## Pd2PSb2Br in P21
PET-OMat-S (machine-learned potential) results
G_VRH: 24.09 GPa
aggregate Young's modulus Y (VRH): 65.77 GPa
ν (Hill average): 0.365
longitudinal acoustic velocity (polycrystalline average): 3.959 km/s
aggregate shear-wave velocity V_S: 1.824 km/s
elastic-constant Debye temperature T_D: 219.4 K

## wurtzite GaP in P63mc
GFN1-xTB (tight binding) results
bulk modulus B: 69 GPa
measured: GaP (F-43m): bulk modulus = 88 GPa (293 K)

## orthorhombic NbCuCoAg in Pmmm
MACE-MPA-0 (machine-learned potential) results
wavenumber of the lowest-lying optical phonon at the Brillouin zone centre (negative if imaginary): -57.47 cm^-1

## TlAlPAs in Pmn21
DFT-PBEsol results
remark: without LO-TO splitting
highest Γ-point phonon frequency: 408 cm^-1

## monoclinic Sc2YN3 in C2/m
PET-MAD-S 1.6 (machine-learned potential) results
bulk modulus B: 167 GPa

## monoclinic VCrH in Cm, (001)-plane biaxial strain: +4.5%
PW91 results
DOS within ~0.2 eV of E_F: 0.640 states/eV per atom
mean Fermi velocity ⟨v_F⟩: 2.960 10⁵ m/s

## BaSr3Cr4O12 in P1
DFT-r2SCAN results
computed gap between occupied and unoccupied bands at the sampled k-points (may overestimate the band gap, reported as 0 below 0.1 eV): 0.00 eV

## α-HgS, (0001)-plane biaxial strain: -2%
DFT (LDA) results
volume: 21.3 Å3/atom
measured: unstrained HgS (P3221): volume = 23.55 Å³/atom (diffraction)

## monoclinic In2GeSiO7 in Cm, (001)-plane biaxial strain: -3%
MACE-MPA-0 (machine-learned potential) results
volume: 12.6 Å3/atom

## orthorhombic ScPb2NbO6 in Amm2
DFT-PBEsol results
aggregate shear-wave velocity V_S: 2.503 km/s
elastic-constant Debye temperature T_D: 347.9 K

## rhombohedral LuY in R-3m
LDA (VWN) results
remark: doubtful: it includes the strain energy of another functional's geometry
energy difference ΔE with respect to the P-6m2 phase: 12.43 meV atom⁻¹

## cubic SbSe in Fm-3m
LAK results
DOS within ~0.2 eV of E_F: 0.770 states/eV per atom
mean Fermi velocity ⟨v_F⟩: 11.05 10⁵ m/s

## SnSiGe2 in I-42d, -3% biaxial strain in the (001) plane, other dimensions held
HSE06@PBE results
computed E_gap: 0.87 eV

## orthorhombic Ta2CrC3 in Immm
RPBE results
computed E_gap: 0.00 eV

## In3AlGa2N6 in P31m
DFT-PBEsol results
remark: without LO-TO splitting
highest Γ-point phonon frequency: 692 cm^-1

## trigonal ordered Ga0.75Al0.25N in P3m1, under uniaxial strain of -2.25% in the [0001] direction
DFT-PBE results
ΔE vs. the undeformed cell: 6.114 meV atom⁻¹
tension-positive uniaxial stress: -7.411 GPa

## rhombohedral IrNi3Si8 in R-3m, (0001)-plane biaxial strain: +1.2%
GFN1-xTB (tight binding) results
ΔE vs. the undeformed cell: 1.860 meV atom⁻¹
average in-plane normal stress (+ tensile, − compressive): 1.540 GPa

## monoclinic AlIn5P6 in Cm
AM05 results
remark: doubtful: it includes the strain energy of another functional's geometry
formation enthalpy: -0.26 eV per atom

## wurtzite ZnS in P63mc
SCAN results
computed minimum vertical band gap: 2.776 eV
measured: band gap = 3.91 eV (2H, 2 K, gap at Gamma)

## trigonal SiC in P3m1
DFT-HSE06 results
computed E_gap: 2.69 eV
measured: SiC (phase not stated): band gap = 3.25 eV

## 2H-WSe2 in P63/mmc, [1-100], [0001] shear strain component = +3%
DFT (LDA) results
computed minimum vertical band gap: 1.549 eV
measured: unstrained WSe2 (2H, P63/mmc): smallest direct gap = 1.71 eV (77 K, A exciton transition energy, exciton binding not added)

## tetragonal ordered AlAs0.4Sb0.6 in I-4m2, (001)-plane biaxial strain: +1%
SevenNet-l3i5 (machine-learned potential) results
volume: 28.1 Å3/atom

## SnGeSi2O8 in Pmmm, +1.6% uniaxial strain along [010]
DFT-PBEsol results
longest O–X distance (X = first-shell neighbor): 2.224 Å
average Poisson strain: -0.125 %

## Ba2CaOsO6 in Fm-3m, +1% biaxial strain in the (111) plane, other dimensions held
DFT-PBEsol results
remark: not the ground state
net spin moment: 0.18 μ_B/atom

## orthorhombic AlP2N3 in Fmm2
LAK results
DOS within ~0.2 eV of E_F: 0.139 states/eV per atom

## WP in P-6m2
DFT (LDA) results
remark: doubtful: it includes the strain energy of another functional's geometry
formation enthalpy: -0.51 eV per atom

## trigonal BaSr2O3 in P-3m1, under uniaxial strain of -2% in the [0001] direction
DFT-PBEsol results
lattice constant a: 3.728 Å
cell length c: 8.948 Å
crystallographic density D_x: 5.558 g/cm³
average nearest-neighbour interatomic distance: 2.602 Å
shortest center-to-vertex distance in the Ba coordination polyhedron: 2.690 Å
longest Ba–X distance (X = first-shell neighbor): 2.690 Å

## rhombohedral SrSc2NbO6 in R32
MACE-MPA-0 (machine-learned potential) results
formation enthalpy: -3.05 eV per atom

## rutile-type SiO2
revPBE results
remark: doubtful: it includes the strain energy of another functional's geometry
energy difference ΔE with respect to the P3221 phase: 117.3 meV atom⁻¹

## orthorhombic ordered Mg0.5Cd0.5F2 in Cmmm, (010)-plane biaxial strain: +3%
GW (G0W0 from PBE) results
computed E_gap: 7.30 eV

## rhombohedral AgCuCoSn in R3m
DFT-PBEsol results
net spin moment: 0.29 μ_B/atom

## WVN2 in P63/mmc
PET-OMat-S (machine-learned potential) results
volume: 9.4 Å3/atom